Pb₂CdSSe₂ (Imm2, orthorhombic) / PET-OMat-S (machine-learned potential) / volume: 26.9 Å^3/atom
Cd2Al8Sb2AsP5Se2 (Pm) / r2SCAN / volume: 23.8 Å^3/atom
half-Heusler TiIrAs (F4̄3m, cubic) / HSE06 / volume: 16.9 Å^3/atom
strontium telluride (P6₃/mmc, hexagonal) / PBEsol+D3(BJ) / volume: 35.2 Å^3/atom
silver gallium telluride (P2₁/c, monoclinic) / HSE06 / volume: 30.5 Å^3/atom; vs lab value: AgGaTe2 (I-42d): volume 29.51 Å³/atom (diffraction)
K2PbSn2Se4 (C2/m) / HSE06 / volume: 31.7 Å^3/atom
LaAuGe (P63/mmc) / PBEsol / volume: 23.2 Å^3/atom; vs lab value: LaAuGe (P63mc): volume 23.45 Å³/atom (diffraction)
zinc-blende mercury selenide / SCAN / volume: 29.1 Å^3/atom; vs lab value: volume 28.07 Å³/atom (diffraction)
Pd₆Ga₆AlCd₂ (R3̄, rhombohedral) / r2SCAN / volume: 17.1 Å^3/atom
Nb₄GaGe (P4/mcc, tetragonal) / PET-OMAD-S (machine-learned potential) / volume: 16.7 Å^3/atom
Fe₂Rh₈Zn₂Sn₃Pb (I4/mmm, tetragonal) / MACE-MPA-0 (machine-learned potential) / volume: 15.5 Å^3/atom
HfPdCu (I4mm) / PET-OMat-S (machine-learned potential) / volume: 16.1 Å^3/atom